{"compound": "GeSi2", "space_group": "I-4m2", "system": "under uniaxial strain of +1% in the [001] direction", "method": "GFN1-xTB (tight binding)", "computed bandgap [eV]": 0.34}
{"compound": "SnWO5", "space_group": "Pmn21", "system": "under uniaxial strain of +2.4% in the [001] direction, other dimensions fixed", "method": "DFT-PBE", "computed bandgap [eV]": 0.97}
{"compound": "Mn2AgZn", "space_group": "P4/mmm", "method": "DFT-PBEsol", "computed bandgap [eV]": 0.00}
{"compound": "LaBiAl2O6", "space_group": "P-3m1", "method": "HSE06@PBE", "computed bandgap [eV]": 3.28}
{"compound": "W2SSe3", "space_group": "P3m1", "method": "HSE06@PBE", "computed bandgap [eV]": 1.22}
{"compound": "chalcopyrite copper gallium diselenide", "space_group": "I-42d", "method": "PBE+D3", "computed bandgap [eV]": 0.19, "observed": "band gap 1.67 eV (chalcopyrite, direct)"}
{"compound": "calcite-type zinc carbonate", "system": "-3% equibiaxial strain in (10-10), other strain components zero", "method": "HSE06@PBE", "computed bandgap [eV]": 5.83}
{"compound": "AgCuIn", "space_group": "Cm", "system": "+3% equibiaxial strain in (001), other strain components zero", "method": "PBE+D3", "computed bandgap [eV]": 0.00}
{"compound": "GaIn3As4", "space_group": "Pmm2", "method": "DFT-PBEsol", "computed bandgap [eV]": 0.00, "observed": "In0.75Ga0.25As (alloy, F-43m): band gap 0.57 eV (12 K, band-to-band photoluminescence peak)"}
{"compound": "antimony telluride", "space_group": "R-3m", "system": "P = 4 GPa", "method": "DFT-HSE06", "computed bandgap [eV]": 0.00, "observed": "Sb2Te3 (tetradymite, R-3m) at ambient pressure: band gap 0.3 eV (298 K)"}
{"compound": "chromium antimony trisulfide", "system": "two-dimensional crystal", "method": "HSE03", "computed bandgap [eV]": 0.00}
{"compound": "1T-HfSe2", "space_group": "P-3m1", "method": "DFT (LDA)", "remark": "doubtful: the gap is so narrow that the bands may be crossed or inverted", "computed bandgap [eV]": 0.04, "observed": "band gap 1.1 eV"}
{"compound": "2H-tungsten diselenide", "system": "under uniaxial strain of +3% in the [11-20] direction", "method": "GW (G0W0 from PBE)", "computed bandgap [eV]": 1.14, "observed": "unstrained WSe2 (layer-type, P63/mmc): band gap 1.2 eV"}
{"compound": "MgLa2BiO6", "space_group": "R-3", "method": "DFT-PBEsol", "computed bandgap [eV]": 0.00}
{"compound": "IrCo2Al", "space_group": "P4/mmm", "method": "DFT-PBE", "computed bandgap [eV]": 0.00}
{"compound": "SnGeS4", "system": "sheet", "method": "DFT-HSE06", "computed bandgap [eV]": 1.79}
{"compound": "SrPbTi2O6", "space_group": "P4mm", "system": "P = 7.5 GPa", "method": "DFT-PBE", "computed bandgap [eV]": 1.54, "observed": "Pb0.5Sr0.5TiO3 (alloy): optical gap 3.55 eV (film)"}
{"compound": "Mo2SSe3", "system": "two-dimensional crystal", "method": "GFN1-xTB (tight binding)", "computed bandgap [eV]": 1.28}
{"compound": "InGaSSe", "space_group": "P-6m2", "system": "under uniaxial strain of -3% in the [1-100] direction, other dimensions fixed", "method": "PBE+D3", "computed bandgap [eV]": 0.76}
{"compound": "Cs2LiBiCl6", "space_group": "P4/mmm", "method": "HSE06@PBE", "computed bandgap [eV]": 2.36}
{"compound": "Si4GeSn3", "space_group": "P2", "system": "-3% biaxial strain in the (001) plane", "method": "DFT-r2SCAN", "computed bandgap [eV]": 0.00}
{"compound": "CaMgHfGe2", "space_group": "Cmmm", "system": "-2% biaxial strain parallel to (001)", "method": "DFT-PBEsol", "computed bandgap [eV]": 0.00}
{"compound": "HfSnSe2Te2", "space_group": "P3m1", "method": "rVV10", "computed bandgap [eV]": 0.00}
{"compound": "AlGaO3", "space_group": "R-3", "method": "DFT-HSE06", "computed bandgap [eV]": 5.55, "observed": "AlGaO3 (alloy, R-3c): band gap 6.45 eV (film, XPS energy-loss onset)"}